AgInSe in Cmcm (on the lattice of KInSe) was studied in HISS, where its N(E) within ~0.2 eV of E<sub>F</sub> equals 0.187 states/eV per atom.

NbSnSSe3 in P3m1 was studied in DFT-PBEsol, where its N(E) within ~0.2 eV of E<sub>F</sub> equals 0.603 states/eV per atom.

Within PET-OMat-S (machine-learned potential), Ti2NbMo3N6 in R3 is found to have an elastic stiffness coefficient c<sub>44</sub> of 216.7 GPa, a ν (Hill average) of 0.252, a longitudinal acoustic velocity (polycrystalline average) of 8.459 km/s, a transverse elastic wave velocity in the polycrystal of 4.870 km/s and a Debye characteristic temperature from elastic data of 744.0 K.

In<sub>4</sub>ZnP<sub>4</sub>S in R3m was studied in DFT-HSE06, where its calculated direct band gap equals 1.358 eV and its reciprocal of the direction-averaged inverse hole effective mass equals 0.246 m₀.

Within DFT (LDA), AlGa<sub>3</sub>In<sub>3</sub>As<sub>7</sub> in R3m (remark: doubtful: it includes the strain energy of another functional's geometry) is found to have an enthalpy of formation of -0.27 eV atom⁻¹.

Within WC, SnGe<sub>2</sub>C in Pmm2 is found to have a mean atomic volume of 19.1 Å^3/atom.

RhCa<sub>3</sub>Sr in Pm-3m was studied in BEEF-vdW, where its lowest optical phonon frequency at Γ (imaginary shown as negative) equals 46.03 cm^-1.

Within LDA (VWN), GaNb<sub>3</sub> in Pmmn is found to have a N(E) within ~0.2 eV of E<sub>F</sub> of 0.840 states/eV per atom.

HfSeH<sub>2</sub> in Pmn2<sub>1</sub> (+2% strain applied along the [100] axis) was studied in DFT-r2SCAN (remark: without LO-TO splitting), where its maximum zone-center phonon frequency (no LO-TO splitting) equals 1368 cm^-1.

Within B1WC, AlGaN<sub>2</sub> in R-3m (uniaxially strained by +2.25% along [0001], zero transverse strain) is found to have a calculated E<sub>gap</sub> of 3.01 eV.

As measured, AgInTe2 (I-42d) has a formation enthalpy of -115.1 kJ/mol (powder, 298 K, solid-state EMF at 420-489 K). AgInTe2 in R3m was studied in PET-OMAD-S (machine-learned potential), where its enthalpy of formation equals -0.16 eV atom⁻¹.

Within DFT-HSE06, SnZn<sub>5</sub>Si in P4/mmm is found to have a N(E) within ~0.2 eV of E<sub>F</sub> of 0.254 states/eV per atom.

Within SevenNet-0 (machine-learned potential), InScSe<sub>2</sub>O<sub>6</sub>F<sub>2</sub> in Pm is found to have a lowest optical phonon frequency at Γ (imaginary shown as negative) of 54.98 cm^-1.

Within DFT-r2SCAN, Al<sub>4</sub>N<sub>3</sub>P in P3m1 (12 GPa) is found to have a volumetric strain of -6.456 %.

Tl<sub>4</sub>CdSb<sub>4</sub>S in R3m was studied in PET-MAD-S 1.6 (machine-learned potential), where its lowest optical phonon frequency at Γ (imaginary shown as negative) equals 17.98 cm^-1.

FeV<sub>5</sub> in Cmmm was studied in DFT-r2SCAN, where its lowest optical phonon frequency at Γ (imaginary shown as negative) equals 158.8 cm^-1.

Within DFT-r2SCAN, GaAgNi<sub>2</sub> in I4/mmm (remark: without LO-TO splitting) is found to have a maximum zone-center phonon frequency (no LO-TO splitting) of 248 cm^-1.

Within HSE06+BSE, Mg<sub>4</sub>CdS<sub>4</sub>Se in I-4m2 is found to have an index of refraction at 589 nm (excitons included) of 2.304.

Within rVV10, Pb<sub>2</sub>CaI<sub>6</sub> in C2/m is found to have a mean atomic volume of 42.0 Å^3/atom.

Within revTPSS, beta-molybdenum monoboride (+0.8% (001) biaxial strain) is found to have a N(E) within ~0.2 eV of E<sub>F</sub> of 0.469 states/eV per atom and an average Fermi velocity of 5.727 10⁵ m/s.

Within DFT-PBEsol, CdHg2SSeTe in P21 is found to have an a-axis length of 7.522 angstrom, a unit-cell edge length b of 7.123 angstrom, a c lattice constant of 7.527 angstrom, a crystallographic density D<sub>x</sub> of 7.147 g/cc, an average nearest-neighbor distance ⟨d<sub>NN</sub>⟩ of 2.599 angstrom and an interaxial angle β in the conventional cell of 119.9 °.

Ga<sub>2</sub>InZnLa in Imm2 was studied in DFT-r2SCAN, where its electron-phonon coupling constant λ equals 0.249 and its electronic MFP λ<sub>e</sub> (T = 300 K) equals 13.70 nm.

Pb<sub>4</sub>SSe<sub>2</sub>Te in P2/m was studied in DFT-PBEsol (remark: without LO-TO splitting), where its maximum zone-center phonon frequency (no LO-TO splitting) equals 163 cm^-1.

Within SevenNet-0 (machine-learned potential), InGeSb in Cm (in the InGeBi lattice) (remark: doubtful: it relaxed to a cell whose proportions differ from the given one's by over 8%) is found to have a lowest optical phonon frequency at Γ (imaginary shown as negative) of 41.36 cm^-1.